DFT results

Task: estimate the HSE result for Cu-site Be (site 1 of 2) in Cu3 Nb2 O8 [P1̄] (1/6 substitution) (remark: not the ground state; doubtful: it includes the strain energy of another functional's geometry).
Answer: substitutional energy -2.71 eV

Q: What does r²SCAN give for a 2D sheet of Pt1 Se6 V2 [C2/m] (2-layer)?
A: The calculated energy band gap is 0.00 eV.

Task: estimate the GGA-PBEsol result for O-site Se (next to 4 In) in ordered In₁.₅Al₀.₅O₃ [P6̄m2] (1/18 substitution).
Answer: substitutional energy 2.64 eV

Task: estimate the HSE result for Zr-site In in Co7 Ge6 Zr4 [Im3̄m] (1/8 substitution).
Answer: electronic DOS in a window of about ±0.4 eV centered on the Fermi energy 0.432 states/eV per atom

Q: What does MACE-MPA-0 (machine-learned potential) give for N-site As (site 5 of 6) in Ba1 N6 [P2₁/m] (1/48 substitution)?
A: The substitutional energy is 2.75 eV.

Q: What does r²SCAN+rVV10 give for Co4 Cu2 Ni1 [R3m] (remark: doubtful: it includes the strain energy of another functional's geometry)?
A: The formation energy from the elements is 0.07 eV per atom.

Task: estimate the vdW-DF-cx result for ordered Zn₀.₂Hg₀.₈Se₀.₂Te₀.₈ [P1] (remark: doubtful: it includes the strain energy of another functional's geometry).
Answer: formation energy from the elements -0.16 eV per atom

Task: estimate the r²SCAN-L result for a neutral C interstitial defect in N4 Ta2 Y1 [Cmcm] (cell size N_atoms = 42).
Answer: electronic DOS in a window of about ±0.4 eV centered on the Fermi energy 0.027 states/eV per atom

Task: estimate the HSE result for the (101̄0) face of Cd1 Sn1 Yb1 [P6̄2m] (d_slab = 6.5 Å).
Answer: electron work function 3.45 eV

Task: estimate the LDA result for a (110) film of Cu8Sb (about 11 Å thick, with Ag for the outermost Cu).
Answer: electronic DOS in a window of about ±0.2 eV centered on the Fermi energy 0.333 states/eV per atom

Q: What does r²SCAN give for the (100) face of Nb6 Pd1 V1 [I4/mmm] (d_slab = 9.1 Å)?
A: The average nearest-neighbor distance ⟨dNN⟩ is 2.694 Å, the film thickness t from the outermost nuclear positions is 6.809 Å and the minimum interatomic distance is 2.641 Å.

Task: estimate the HSE result for Re substituting for Hf in Hf2S [P63/mmc] (1 in 16).
Answer: electronic DOS in a window of about ±0.4 eV centered on the Fermi energy 0.221 states/eV per atom

Q: What does PET-OMat-S (machine-learned potential) give for Cr4 Cu1 Se8 Zn1 [F4̄3m]?
A: The mixing enthalpy with respect to Fd3̄m CuCr₂Se₄ and Fd3̄m ZnCr₂Se₄ is -2.183 meV atom⁻¹.

Task: estimate the r²SCAN result for ilmenite-type CuVO₃ [R3̄].
Answer: calculated largest spacing between adjacent energy levels near the Fermi level 0.716 eV and calculated ε(lowest unoccupied) − ε(highest occupied) 0.716 eV

Task: estimate the HSE12s result for the (001) face of Mo6 Nb1 Ta5 [Immm] (d_slab = 20.3 Å) (remark: doubtful: it includes the strain energy of another functional's geometry).
Answer: surface energy per unit area 3.04 J/m^2

Task: estimate the GGA-PBEsol result for Ga1 Rh1 Ru1 Zr1 [F4̄3m].
Answer: νH 0.304, isotropic aggregate VP 5.798 km/s, polycrystalline shear wave velocity 3.078 km/s and Debye temperature from elastic constants 414.3 K

Q: What does PBEsol+SOC give for the (100) surface of FeHgO [C2/m] (4.3 Å film)?
A: The electron work function is 4.83 eV.

Task: estimate the LDA result for Sc-site Hf in As5 Sc1 Y4 [I4/m] (1/4 substitution).
Answer: electronic DOS in a window of about ±0.4 eV centered on the Fermi energy 0.142 states/eV per atom

Task: estimate the LDA result for the (100) surface of ZrTiN [Pmn21] (6.3 Å film) (remark: doubtful: it includes the strain energy of another functional's geometry).
Answer: surface energy per unit area 2.76 J/m^2

Q: What does r²SCAN give for CrAsSe [Pca21]?
A: The maximum atom-resolved spin moment is 3.071 μ_B.

Q: What does HSE give for Sn4Cd4S4TeSe3 [Fmm2]?
A: The calculated energy band gap is 0.59 eV.

Q: What does r²SCAN give for Co1 Fe3 Ni6 Pt2 [Pm]?
A: The formation energy from the elements is -0.14 eV per atom.

Q: What does GGA-PBEsol give for the (100) face of C2 Ta1 Zr1 [P4/nmm] (d_slab = 8.0 Å)?
A: The surface energy per unit area is 3.43 J/m^2.

Q: What does LDA give for Fe3 Ge1 [Pm3̄m]?
A: The electronic DOS in a window of about ±0.4 eV centered on the Fermi energy is 1.117 states/eV per atom, the spin polarization ratio near the Fermi energy is -56.21 % and the maximum atom-resolved spin moment is 2.098 μ_B.
Experiment gives it an ordered moment of 2.2 μB (for Fe, by magnetisation measurements).

Q: What does MACE-MPA-0 (machine-learned potential) give for Ca2 Co1 Mg1 Rh1 [C2/c]?
A: The average volume per atom is 21.9 Å3/atom.

Task: estimate the MACE-MPA-0 (machine-learned potential) result for Ba2 Ca4 Sr3 [C2/m].
Answer: formation energy from the elements 0.02 eV per atom

Task: estimate the r²SCAN result for Sn6GaGe8C3 [Cm] (close pair).
Answer: electronic DOS in a window of about ±0.4 eV centered on the Fermi energy 0.117 states/eV per atom

Q: What does HSE give for the (001) face of Ga2 Ni8 Sb1 [C2/m] (d_slab = 16.4 Å)?
A: The calculated energy band gap is 0.00 eV.

Q: What does r²SCAN give for Te substituting for As in Al4PAs2Sb [Amm2] (1 in 12)?
A: The lattice parameter a is 4.084 Å, the cell length b is 8.168 Å, the length of lattice vector c is 11.54 Å, the average bond length at the dopant site (4 nearest neighbors) is 2.719 Å and the change in cell volume per atom is 1.041 %.

Task: estimate the LDA result for the neutral Zn vacancy in Ca1 Zn6 Zr2 [P6/mmm] (cell size N_atoms = 27).
Answer: electronic DOS in a window of about ±0.4 eV centered on the Fermi energy 0.685 states/eV per atom

Q: What does LDA give for Mo5 N4 Ti2 V1 [Pmm2]?
A: The electronic DOS in a window of about ±0.4 eV centered on the Fermi energy is 0.567 states/eV per atom.

Task: estimate the PET-OMat-S (machine-learned potential) result for Au substituting for Ag in LaAg4Zn [F-43m] (1 in 16).
Answer: substitutional energy -0.54 eV